Calculated properties

formula	symmetry	case	theory	result	observed
LaCuSe2	P2_1/c, No. 14	-	r²SCAN	B_0 63 GPa	-
Na2BaSnTe4	I-42m, No. 121	-	r²SCAN	ΔE_f -1.06 eV atom⁻¹	-
Pb2O3 (lead sesquioxide)	Pmn2_1, No. 31	-	r²SCAN+rVV10	crystallographic density D_x 9.11 g/cm³; formation energy with respect to competing phases 70 meV/atom; E_coh 4.03 eV atom⁻¹	Pb2O3 (P21/c): density 10.05 g/cm³ (298 K)
hexagonal lanthanum oxide	P-3m1, No. 164	-	r²SCAN+U	atomic volume 16.4 Å^3/atom	La2O3 (Ia-3): volume 18.62 Å³/atom (diffraction)
Ir2AsPS2	P2_1, No. 4	-	r²SCAN	net spin moment 0.00 μB/atom	-
PbBiO2I (lead bismuth oxyiodide)	Pnma, No. 62	-	r²SCAN+rVV10	net spin moment 0.00 μB/atom	-
LaAuGe	P6_3mc, No. 186	-	r²SCAN	B_0 86 GPa	-
LaAuAs2	P4/nmm, No. 129	-	r²SCAN	net spin moment 0.00 μB/atom	-
PaON	Pnma, No. 62	NSP calculation	r²SCAN+rVV10	B_0 206 GPa	-
LiVTe2	C2/m, No. 12	-	r²SCAN+rVV10	ΔE_f -0.78 eV atom⁻¹	-
CsPbLuF6	Pc, No. 7	-	PBE	computed minimum vertical gap between the valence and conduction bands 4.30 eV	-
Mn2Rh4PtAlB2	P4/mbm	substrate: TiN(001)	r²SCAN	lattice mismatch strain with the TiN(001) substrate at the best simple match 3.5 %; MCIA on TiN(001) (mismatch ≤ 2%) 90 Å²	-